Calculated properties

Q: What does HSE06@PBE give for ZnWO4 (space group P2/c) (-0.5% biaxial strain in the (001) plane)?
A: The theoretical band gap is 4.69 eV.

Task: estimate the DFT-PBE result for AlGaO3 (space group Cm).
Answer: theoretical band gap 2.99 eV
In the lab, AlGaO3 (alloy, R-3c) shows a band gap of 6.45 eV (film, XPS energy-loss onset).

Q: What does DFT (LDA) give for TiC (titanium monocarbide) (space group Fm-3m) (lattice fixed to that of VC)?
A: The theoretical band gap is 0.00 eV.

Q: What does mBJ give for Sr3HfZrO7 (space group I4mm)?
A: The theoretical band gap is 4.33 eV.

Q: What does DFT-PBEsol give for Ta3NbN4O4 (space group Cm) (+2% biaxial strain in the (001) plane)?
A: The theoretical band gap is 2.00 eV.

Q: What does HSE06@PBE give for LiInO2 (space group I41/amd) (at 20 GPa)?
A: The theoretical band gap is 3.90 eV.
Experiment gives LiInO2 (tetragonal, I41/amd) at ambient pressure a band gap of 4.0 eV (powder, UV-vis diffuse reflectance).

Task: estimate the LDA (VWN) result for CrVS4 (space group P-6m2) (+0.75% equibiaxial strain in (0001)).
Answer: theoretical band gap 0.00 eV

Task: estimate the HSE06@PBE result for Sr2HfSnO6 (space group C2/m) (at a pressure of 8 GPa).
Answer: theoretical band gap 6.45 eV

Task: estimate the revPBE+D3(BJ) result for Cu3Al5 (space group Pm) (-2.4% biaxial strain in the (001) plane).
Answer: theoretical band gap 0.00 eV

Q: What does DFT-PBE give for ZnSnO2 (space group Pm) (+1.5% biaxial strain parallel to (001), zero out-of-plane strain)?
A: The theoretical band gap is 0.86 eV.

Task: estimate the DFT (r2SCAN) result for ordered TaSi0.5Ge0.5 (space group Pmm2).
Answer: theoretical band gap 0.00 eV

Q: What does DFT-PBE give for LaPdFeGe2 (space group F222) (-2.4% biaxial strain parallel to (001), zero out-of-plane strain)?
A: The theoretical band gap is 0.00 eV.

Q: What does hybrid DFT (HSE06) give for ordered Ba0.5Sr0.5ZrO3 (space group Amm2)?
A: The theoretical band gap is 4.82 eV.

Q: What does hybrid DFT (HSE06) give for TiWO5 (space group I4mm)?
A: The theoretical band gap is 1.99 eV.

Q: What does DFT-PBEsol give for MnFe5 (space group P-3m1) (-0.75% equibiaxial strain in (0001))?
A: The theoretical band gap is 0.00 eV.

Q: What does r2SCAN+rVV10 give for Ni5Au7AgSn3 (space group Amm2)?
A: The theoretical band gap is 0.00 eV.

Task: estimate the HSE06@PBE result for ordered In0.25Ga0.75S (space group P3m1).
Answer: theoretical band gap 2.07 eV

Task: estimate the RPBE result for KTlBr2 (space group P-3m1).
Answer: theoretical band gap 3.48 eV

Q: What does PBE0 give for LiSbTi2S6 (space group R3) (uniaxial [0001] strain of +1.5%)?
A: The theoretical band gap is 1.81 eV.

Task: estimate the DFT-PBE result for TiVSi2 (space group Cmmm) (at a pressure of 12 GPa).
Answer: theoretical band gap 0.00 eV

Q: What does DFT-PBEsol give for HfSn3O8 (space group Immm)?
A: The theoretical band gap is 1.20 eV.

Task: estimate the DFT-PBE result for Au2AgSn2 (space group I41/amd).
Answer: theoretical band gap 0.00 eV

Q: What does BLYP+D3(BJ) give for KLaAu4O8 (space group I-4) (+1% equibiaxial strain in (001))?
A: The theoretical band gap is 1.56 eV.

Task: estimate the WC result for rhombohedral B13N2.
Answer: theoretical band gap 0.00 eV